LuTe2 (space group C2/m), temperature: 300
functional: HSE
BTE-predicted c-direction phonon thermal conductivity κ_ph at 300 K in HSE06: 3.80 W/m·K

Pb5TeS4 (1 0 0) (space group I4/m)
functional: r²SCAN
remark: perhaps lowered by a distortion
surface energy per unit area: 0.24 J m⁻²

delafossite ScAgO2 (space group R-3m)
functional: an optimally tuned hybrid (PBE-based, with a spin-orbit correction)
computed energy difference ΔE_g between the smallest direct and fundamental band gaps using the optimally tuned (OT) hybrid: 0.62 eV

LaTiS3 (lanthanum titanium sulfide) (space group Pnma)
functional: r²SCAN
E_f: -2.06 eV atom⁻¹

Mg4As2Te (space group Fd-3m)
functional: HSEsol
computed bandgap: 1.79 eV

BiLa2Li3Te2O12 (space group I4122)
functional: r²SCAN
V/N: 12.8 Å³ per atom

YMg4Al7C8 (space group P3m1)
functional: HSE
V/N: 12.0 Å³ per atom

Ba3NiO4 (barium nickel oxide) (space group P42/mmc)
functional: r2SCAN+U
calculated density: 6.27 g/cm³
decomposition energy (negative if stable): 35 meV atom⁻¹

Au2S (space group Pn-3m)
functional: r²SCAN
G-modulus: 5 GPa
modulus of elasticity: 14 GPa

half-Heusler NbIrGe (space group F-43m)
functional: HSE
V/N: 17.7 Å³ per atom
lab value: NbIrGe (Pnma): volume 15.52 Å³/atom (diffraction)

Pb2Se11 (space group P21)
functional: HSE
computed min. direct gap: 1.64 eV
computed band gap including spin-orbit coupling: 1.50 eV

In4S3 (indium sulfide) (space group Cmc21)
functional: r2SCANh
computed min. direct gap: 1.16 eV
calculated density: 5.03 g/cm³
decomposition energy (negative if stable): 16 meV atom⁻¹

YNiAlSi (yttrium nickel aluminum silicide) (space group Cmcm), (1 3 1)-oriented surface, spin polarisation off
functional: r²SCAN
E_vac − E_F: 3.98 eV

β-pyrochlore Os2RbO6
functional: r2SCAN, intrinsic part, bands filled at 300 K
spin-Hall conductivity (SHC) at the r²SCAN level: 185 ħ/e S/cm
r2SCAN spin Hall conductivity with spin polarization parallel to the spin current: 0 ħ/e S/cm

intermetallic MnCo3Al2 (space group P4/mmm)
functional: r²SCAN
bulk elastic modulus: 184 GPa

ZnSb2O6 (space group P42/mnm)
functional: G0W0@r2SCAN (with r2SCAN's spin-orbit coupling added)
computed direct bandgap E_g,dir (G0W0 with SOC): 3.25 eV
computed energy difference between the lowest direct and fundamental quasiparticle gaps (G₀W₀ including spin–orbit coupling): 0.00 eV

BiAsO4 (space group I41/amd), temperature: 300
functional: Boltzmann equation in r2SCAN
average lattice thermal conductivity at 300 K (r2SCAN): 3.13 W/m·K
lowest principal lattice thermal conductivity at 300 K from the phonon Boltzmann equation with r2SCAN force constants: 2.55 W/m·K
anisotropy factor κ_lat(max)/κ_lat(min) at T = 300 K from the BTE with the r2SCAN meta-GGA: 1.67
mean relative phonon linewidth at 300 K (BTE, r2SCAN): 3.21 %
proportion of κ_L due to wave-like phonon tunnelling at 300 K (Boltzmann equation, r2SCAN): 12.43 %

CdZnInSbTe2 (space group Pmn21)
functional: r2SCAN+rVV10
E_f: -0.40 eV atom⁻¹

intermetallic BaPtBi (space group P-6m2)
functional: r2SCAN+rVV10
computed bandgap: 0.00 eV

BaSr5O6 (barium strontium oxide) (space group C2/m)
functional: r²SCAN
V/N: 17.9 Å³ per atom

Sc3SbTe2 (1 0 3) (space group Immm)
functional: r2SCAN+rVV10
surface energy per unit area: 0.59 J m⁻²

SrTaS3 (strontium tantalum sulfide) (space group Pnma), start: r²SCAN
functional: G0W0@r2SCAN
inelastic lifetime τ of 2 eV electrons in the G0W0 approximation: 1.4 fs
G0W0 electron inelastic mean free path at 2 eV: 0.2 nm
hot-hole lifetime at 2 eV (G0W0): 8.9 fs
hole IMFP at 2 eV (G0W0): 2.2 nm
G0W0 electron inelastic mean free path at 5 eV: 0.6 nm

Y2Si7O2 (space group R-3m), temperature: 300
functional: HSE
lattice contribution to the thermal conductivity at 300 K, maximum over all directions (Boltzmann transport, HSE06): 23.85 W/m·K
HSE06-BTE average κ_lat at 300 K with no isotope scattering: 18.68 W/m·K
fractional four-phonon scattering rate Γ_4/Γ_tot of heat-carrying phonons at 300 K from the HSE06 Boltzmann transport equation (BTE): 4.8 %
κ-weighted median phonon MFP (HSE06, BTE, 300 K): 39.3 nm
a-axis lattice thermal conductivity at 300 K (BTE, HSE06): 23.85 W/m·K
κ_ph,b (300 K, HSE06 BTE): 23.85 W/m·K

SiP (space group P-3m1), carriers: holes
functional: a thermal average over PBEsol's bands (fitted to HSE06's)
hole conductivity effective mass (HSE06 bands): 0.531 m₀